Q: What does GW (G0W0 from PBEsol) give for Tl3AsSe3 (R3m) (+0.75% uniaxial strain along [1-100])?
A: The theoretical band-gap energy is 0.70 eV.
In the lab, unstrained Tl3AsSe3 (R3m) shows a band gap of 1.3 eV.

Q: What does PET-MAD-S 1.6 (machine-learned potential) give for ordered In₀.₈Al₀.₂Sb (R3̄m, no. 166) (remark: without LO-TO splitting)?
A: The highest optical phonon frequency at Γ is 182 cm^-1.

Task: estimate the GFN1-xTB (tight binding) result for Pt₃Se₇TeZr (P3m1, no. 156) (at 2 GPa).
Answer: volume per atom 19.7 A^3/atom

Q: What does vdW-DF-cx give for ordered Ge₂.₅Si₀.₅C₂ (R3m, no. 160)?
A: The electronic density of states near the Fermi level (within about 0.2 eV) is 0.284 states/eV per atom.

Q: What does DFT (PBEsol) give for Hg₃Se₄Te₂Zn₃ (Cm, no. 8) (-0.8% biaxial strain in the (100) plane)?
A: The theoretical band-gap energy is 0.00 eV.

Task: estimate the AM05 result for HfTa3SiC2 (Cmcm).
Answer: theoretical band-gap energy 0.00 eV

Task: estimate the RPA@r2SCAN result for AgAuIn₂Ni₂ (Amm2, no. 38).
Answer: ΔHf -0.07 eV/atom

Task: estimate the DFT (PBEsol) result for Cu₇Rh₂ (Fmmm, no. 69).
Answer: theoretical band-gap energy 0.00 eV

Q: What does HSE06+D3 give for Br₂ClTi (Amm2, no. 38) (+1% biaxial strain in the (100) plane)?
A: The d_max from Br to its first coordination shell is 2.597 Å and the strain perpendicular to the (100) plane is -0.081 %.

Q: What does DFT (r2SCAN) give for AgCu₂S₈Ti₃ (R3̄m, no. 166)?
A: The ΔHf is -1.06 eV/atom.

Q: What does hybrid DFT (HSE06) give for MgMn2NbO6 (P1)?
A: The net magnetization is 0.10 μB/atom.

Q: What does DFT (LDA) give for β-chromium heminitride (P3̄1m, no. 162)?
A: The electronic density of states near the Fermi level (within about 0.2 eV) is 1.035 states/eV per atom.

Task: estimate the WC result for AlIn₂O₆Ru (R3̄, no. 148).
Answer: electronic density of states near the Fermi level (within about 0.2 eV) 0.402 states/eV per atom, degree of spin polarisation around EF -96.52 % and max. atomic spin moment ms 0.754 μ_B

Q: What does DFT (PBEsol) give for ordered AgSn₀.₅Si₀.₅Te₂ (Fmm2, no. 42)?
A: The electronic density of states near the Fermi level (within about 0.4 eV) is 0.112 states/eV per atom.

Q: What does CAM-B3LYP give for Li2PbMnCl6 (P-1) (spins parallel)?
A: The theoretical band-gap energy is 7.38 eV.

Q: What does DFT (LDA) give for rorisite (CaClF) (P4/nmm, no. 129) (+1.2% biaxial strain in the (001) plane)?
A: The theoretical smallest valence-to-conduction band gap at the same k-point is 5.433 eV.

Task: estimate the DFT (PBEsol) result for BrIRb (Cm, no. 8) (on the lattice of CsIBr) (remark: doubtful).
Answer: electron effective mass 0.42 m0

Task: estimate the PBEsol+DMFT result for FeGe₂MnZr (I4̄m2, no. 119).
Answer: theoretical band-gap energy 0.00 eV

Q: What does hybrid DFT (HSE06) give for CsBe4As3 (P4/mmm) (-1.5% uniaxial strain along [001])?
A: The average Poisson strain is 0.236 %.

Task: estimate the PET-OMat-S (machine-learned potential) result for ClINiO₂Sr₂ (I4mm, no. 107) (remark: doubtful: it relaxed to a cell whose proportions differ from the given one's by over 8%).
Answer: lowest optical-branch frequency at the BZ center (negative for an imaginary mode) 56.65 cm^-1

Task: estimate the hybrid DFT (HSE06) result for IrSiTi (P6̄2m, no. 189).
Answer: electronic density of states near the Fermi level (within about 0.2 eV) 0.360 states/eV per atom

Task: estimate the DFT (PBEsol) result for AlGaIn₅N₇ (R3m, no. 160).
Answer: volume per atom 11.5 A^3/atom

Task: estimate the r2SCAN+D3(BJ) result for Se₈SnV₂Zr (P2/m, no. 10) (at 1 GPa).
Answer: electronic density of states near the Fermi level (within about 0.4 eV) 0.449 states/eV per atom, degree of spin polarisation around EF 61.80 % and max. atomic spin moment ms 1.490 μ_B

Task: estimate the hybrid DFT (HSE06) result for BCdH₅ (C2/c, no. 15) (-1.5% biaxial strain in the (001) plane, other dimensions held).
Answer: electron effective mass 0.60 m0

Task: estimate the DFT (PBEsol) result for Ag₂Al₆CoRu (P3m1, no. 156) (-1.2% biaxial strain in the (10-10) plane).
Answer: volume per atom 15.5 A^3/atom

Q: What does DFT (LDA) give for MnSbSr (P4/nmm, no. 129) (at 4.5 GPa)?
A: The net magnetization is 1.20 μB/atom.

Q: What does DFT (r2SCAN) give for La₅O₁₂Si₂ (C2/m, no. 12)?
A: The volume per atom is 14.3 A^3/atom.

Task: estimate the DFT (r2SCAN) result for NbO₈ScTaY (P2, no. 3) (+3% uniaxial strain along [100]).
Answer: theoretical smallest valence-to-conduction band gap at the same k-point 4.304 eV

Task: estimate the PET-OMAD-S (machine-learned potential) result for AgBiTe2 (R-3m) (started as P-3m1).
Answer: volume per atom 28.2 A^3/atom
Experiment gives AgBiTe2 (P-3m1) a volume of 29.89 Å³/atom (diffraction).

Task: estimate the DFT (PBEsol) result for Be₅Cd₃S₄Se₄ (P3m1, no. 156) (at 8 GPa).
Answer: hole eff. mass (directional harmonic avg.) 0.335 m0

Task: estimate the DFT (r2SCAN) result for Br₆CdSbTl (P312, no. 149) (remark: without LO-TO splitting).
Answer: highest optical phonon frequency at Γ 165 cm^-1

Q: What does MACE-MPA-0 (machine-learned potential) give for Al₃CrNi₂ (P4/mmm, no. 123) (-1% biaxial strain in the (001) plane) (remark: not the ground state)?
A: The strain energy Es is 0.584 meV per atom and the mean in-plane stress σ∥ (positive = tensile) is -0.692 GPa.